Computed values

As2 Ba1 Cu1 Sr1 (Cmc2<sub>1</sub>) by GGA-PBEsol => volume per atom 27.0 Å^3/atom
Hf1 Ti1 Zn4 (F-43m) by GGA-PBEsol => volume per atom 15.1 Å^3/atom
MgNb2O6 (C2/m) by PBEsol+U (remark: doubtful: the cells may differ in a second way, such as a distortion that only some of them made, so their differences needn't come from the stated change) => volume per atom 12.3 Å^3/atom; vs experimental value: MgNb2O6 (Pbcn): volume = 11.31 Å³/atom (diffraction)
Ti3HfCN3 (P4mm) by r²SCAN => volume per atom 10.3 Å^3/atom
Cd1 Ge1 P1 Sb1 (I2<sub>1</sub>2<sub>1</sub>2<sub>1</sub>) by r²SCAN+rVV10 => volume per atom 26.3 Å^3/atom
Ca1 O2 (Pna2<sub>1</sub>) by vdW-DF-cx => volume per atom 12.3 Å^3/atom
BaAu2SiTe4 (I222) by LC-ωPBE => volume per atom 33.1 Å^3/atom
Sc2NbZn (P4/mmm), -3.6% biaxial strain in the (100) plane by GGA-PBEsol => volume per atom 18.2 Å^3/atom
Al1 Cu1 O6 Sn2 (R3), 8 GPa by HSE => volume per atom 10.4 Å^3/atom
InGa3N2As2 (P3m1) by LAK => volume per atom 18.6 Å^3/atom
Ag2 Ba1 S2 Si1 Te2 (C2), +2.4% equibiaxial strain in (001) by HSE => volume per atom 29.1 Å^3/atom
Cu1 Pd1 Ti1 Y1 (F-43m) by HISS => volume per atom 19.2 Å^3/atom
HfZrGa (P63/mmc) by r²SCAN+rVV10 => volume per atom 19.3 Å^3/atom
Zn2Y2Cu2As3P (Cm), +2% biaxial strain in the (001) plane by PET-OMAD-S (machine-learned potential) => volume per atom 18.8 Å^3/atom
Mn2N (P63/mmc), +1.2% biaxial strain in the (0001) plane by MACE-MPA-0 (machine-learned potential) => volume per atom 9.5 Å^3/atom
Ir1 O5 W1 (Amm2) by HSE => volume per atom 12.8 Å^3/atom